[B3LYP] In5GaP5Sb (Pmm2): computed band gap = 1.04 eV
[SevenNet-0 (machine-learned potential)] LuInPbCl6 (P312): bulk modulus K = 17 GPa
[LDA (VWN)] PtTi (R-3m) (remark: doubtful: it includes the strain energy of another functional's geometry): total-energy difference E − E_P213 = 202.9 meV/atom
[r2SCAN meta-GGA] IrGe (Pnma): elastic-constant Debye temperature T_D = 297.2 K [experimental value: Debye temperature = 158 K (orthorhombic MnP-type, ceramic, calorimetric, low-temperature specific heat fit below 6 K)]
[TPSS] TaNiGa (P-62m), +2% biaxial strain in the (0001) plane: density of states N(E) averaged over approximately E_F ± 0.2 eV = 0.532 states/eV per atom
[HSE06 hybrid DFT] BaCo2Si (P6_3/mmc): total magnetic moment per atom = 0.95 μ_B/atom
[GAM] NaAg2TlSe2 (P-3m1) (remark: without LO-TO splitting): highest optical phonon frequency at Γ = 121 cm^-1
[DFT-LDA] Sn3GeSi8 (Cm): density of states N(E) averaged over approximately E_F ± 0.4 eV = 0.115 states/eV per atom
[EAM (force field)] Fe3Pt2Ni (C2/m): average volume per atom = 12.0 A^3/atom
[AM05] Co2Pt2PdNi (P4mm), -0.75% biaxial strain in the (001) plane: density of states N(E) averaged over approximately E_F ± 0.2 eV = 1.092 states/eV per atom, spin polarization near the Fermi level = -60.52 %, largest on-site spin moment = 1.859 μ_B
[AM05] Hf4N (Cmce): density of states N(E) averaged over approximately E_F ± 0.2 eV = 0.576 states/eV per atom
[LDA (VWN)] Ti3Ag2Al (P4/mmm): density of states N(E) averaged over approximately E_F ± 0.2 eV = 1.151 states/eV per atom
[HSE06 hybrid DFT] Hf2NiRh (P4/mmm): computed band gap = 0.00 eV
[DFT (PBEsol)] In4PSb3 (I222): ΔH_f = 0.03 eV atom⁻¹
[DFT (PBEsol)] PuSi (Fm-3m) (remark: not the ground state; doubtful): density of states N(E) averaged over approximately E_F ± 0.2 eV = 4.250 states/eV per atom
[HSE06 hybrid DFT] Sc3CoRh2Pt6 (C2/m): average volume per atom = 15.3 A^3/atom
[DSH] HgCd4S5 (I-4): computed band gap = 1.94 eV
[HISS] CsErS2 (P6_3/mmc) (remark: not the ground state): computed band gap = 0.00 eV
[DFT (PBEsol)] CuAg3V4O12 (Immm), +3% (001) biaxial strain, out-of-plane dimension fixed (remark: doubtful: the average over energy may be far from the value at the Fermi level itself, and can even change the other way): density of states N(E) averaged over approximately E_F ± 0.4 eV = 0.427 states/eV per atom
[OFR2] CrZr2NbN4 (I-4m2), NSP calculation (remark: doubtful: it includes the strain energy of another functional's geometry): energy relative to the FM-initialized state = 751.6 meV per Cr atom
[DFT (PBEsol)] NiMoF6 (R-3), under uniaxial strain of +1.2% in the [0001] direction: largest on-site spin moment = 1.515 μ_B, strain energy E_s = 0.333 meV/atom, uniaxial stress (tension positive) = 0.718 GPa
[PET-OMAD-S (machine-learned potential)] NbSn2S6 (R-3) (remark: doubtful: it includes the strain energy of another functional's geometry): ΔH_f = -0.60 eV atom⁻¹
[PET-OMat-S (machine-learned potential)] In (Im-3m): average volume per atom = 27.7 A^3/atom [experimental value: In (I4/mmm): volume = 25.49 Å³/atom (diffraction)]
[DFT (PBEsol)] tetragonal perovskite SnTiO3: average volume per atom = 12.9 A^3/atom